DFT results

VASP (PBEsol) gives Al-doped 4H-SiC (10^19.5 cm⁻³) grown at 1550 °C with an anion share of 1 (remark: in holes, at the solubility limit) a common logarithm of the doping limit per cubic centimetre of 19.52.
VASP (PBEsol with hybrid band edges) predicts that germanium (dopant: gallium, concentration: 10^19.15 atoms/cm³, growth temperature: 700 °C) has a log10 of the free hole concentration p in cm⁻³ of 19.15, a log₁₀ of the solubility C_sol in cm⁻³ of 20.49 and a supersaturation in energy terms of -0.666 eV.
DFT-HSE06 predicts that β-ZnMoO4 has a theoretical direct band gap of 3.55 eV. In the lab, it shows a band gap of 3.22 eV (wolframite).
DFT-PBE predicts that the HO-Si-O-Si(O)(O)-OCH3 dimer structure at a strain of +0.5% has a combined strain and steric hindrance energy of -0.08 eV per dimer and an ionisation energy I of 4.15 eV.
VASP (PBEsol with hybrid band edges) predicts that WSe2 incorporating 20% MoSe2 and 10^19.5 niobium atoms per cm³, grown at 1100 °C with anion share 0.75 under a hydrogen pressure of 10^−4 bar and subsequently heat-treated at 550 °C has a log10 of the free hole concentration p in cm⁻³ of 18.62, an acceptor energy level of 0.141 eV and a supersaturation in energy terms of -0.841 eV.
PET-MAD predicts that the NbVIn2C(10-14) surface [R3m, #160] has a H2 dissociation TS energy from a machine-learning potential on structures it optimized of -0.11 eV, a non-dissociative H2 adsorption energy for structures optimised and evaluated with a machine-learning interatomic potential of -0.37 eV and a co-adsorption energy of neighbouring H2 fragments from a machine-learning interatomic potential at its own optimised geometries of -0.92 eV.
r2SCAN+rVV10 gives the NaCoS2(10-12) surface [P-3m1, #164] (spin-unpolarized) an ionization potential (IP) of 4.57 eV.
DFT-r2SCAN gives Pt3CuB [Pm-3m, #221] a formation energy of -0.06 eV/atom.
DFT-r2SCAN predicts that Na3ScF6 [Fm-3m] has a volume of 14.2 A^3/atom. Experimentally, Na3ScF6 (P21/c) has a volume of 13.20 Å³/atom (diffraction).
HSE06+D3 predicts that Li2PbO3 [C2/c, #15] has a formation energy of -1.53 eV/atom.
DFT-r2SCAN predicts that Pt2CuZn [P4/mmm] has a mass density of 15.61 g/cm³, a decomposition energy (negative if stable) of -6 meV per atom, an atomisation energy per atom of 4.60 eV/atom and a DOS at the Fermi level of 0.35 per eV per atom.
Our DFT code (r2SCAN) predicts that OV⁰ in 3C-SiC at (−0.7, −0.7, −2)% strain has a zero-phonon energy E_ZPL of 1.493 eV, a Huang-Rhys coupling constant S of 2.08 and a radiative lifetime of 19.8 ns.
Our DFT code (PBEsol) predicts that Al2O3: α-Al2O3 with 1 C and 1 H added, and 1 Al and 2 O removed, in charge state +2, structure d49d94 has a ΔE vs. initial structure of -1.56 eV.
Our DFT code (PBEsol) predicts that SiO2: α-quartz with 1 N, 2 Na and 2 H added, and 1 O removed, in charge state +1, structure 9bc798 has a ΔE vs. initial structure of -0.05 eV.
DFT-PBE gives the (100) surface of B2 YCd [Pm-3m] a surface energy per unit area of 1.10 J/m².
DFT-HSE06 predicts that AlGeSe [R-3m, #166] has a theoretical direct band gap of 1.41 eV.
DFT-r2SCAN predicts that the CsCl-type LaIn(211) surface [Pm-3m, #221] has a surface energy per unit area of 0.87 J/m².
DFT-PBE predicts that the BiTh2N2(103) surface [I4/mmm, #139] has a surface energy per unit area of 0.79 J/m².
DFT-r2SCAN predicts that the (112) surface of SrPd2As2 [I4/mmm] has a surface energy per unit area of 0.69 J/m².
r2SCAN, against HSE06's band edges gives interstitial H in ZnRh2Se4 [Fd-3m] a donor CTL below the CB minimum of 0.39 eV, an acceptor level of interstitial hydrogen above the valence-band maximum of 0.94 eV and an ionization energy of the deepest defect level, measured from the nearer band edge of 0.39 eV.
PET-MAD (on structures that it relaxed, not DFT) predicts that the GdCu2(110) surface [Imma, #74] has an Ea(NH3(g) dissociative adsorption, MLIP//MLIP) of 0.00 eV and a dissociation barrier of adsorbed NH3 (MLIP, on MLIP-relaxed structures) of 0.58 eV.
r2SCAN+rVV10 gives tetragonal SrTiO3 [I4/mcm, #140] a theoretical bandgap of 2.33 eV. As measured, SrTiO3 (I4/mcm) has a band gap of 3.22 eV (perovskite, single crystal, 8 K, photoluminescence).
DFT-HSE06 predicts that K2HgCl2F2 [I4/mmm, #139] has a theoretical direct band gap of 4.58 eV.
r2SCAN+rVV10 predicts that Cs2CaMgCl6 [P4/mmm, #123] has a mass density of 3.19 g/cm³, a decomposition energy (negative if stable) of 16 meV per atom and an atomisation energy per atom of 3.85 eV/atom.
rev-vdW-DF2 gives Li2PbZn3Cl12 [P-31m, #162] a magnetic moment of 0.00 Bohr magnetons per atom.
DFT-r2SCAN gives the TiW2Os3N2(0001) surface [P-3m1, #164] a surface energy per unit area of 2.85 J/m².
DFT-r2SCAN gives HoTcSi [Pnma, #62] a mass density of 8.95 g/cm³, a decomposition energy (negative if stable) of 69 meV per atom and a DOS at the Fermi level of 0.91 per eV per atom.
VASP (PBE) gives MoC/2.2 nm HfO2/1 nm SiO2 (cap plane: 2 Sc, contact plane: 3 Ta + 1 Ti) a VT of -0.242 V, a log₁₀ of the gate dielectric leakage of -4.81 A/cm² and an effective metal work function of 3.99 eV.
DFT-r2SCAN gives Cu4Zn4Sc2S9 [P3m1, #156] a volume of 18.4 A^3/atom.
DFT-r2SCAN gives Re3As7 [Im-3m] a magnetic moment of 0.00 Bohr magnetons per atom.
DFT-r2SCAN predicts that Ba2LaNbO6 [R-3, #148] has a volume of 16.2 A^3/atom. Experimentally, Ba2LaNbO6 (C2/m) has a volume of 16.10 Å³/atom (diffraction).
RPBE predicts that the (11-21) surface of h-ZrRuP [P-62m] has a N adsorption energy (RPBE) of -1.27 eV.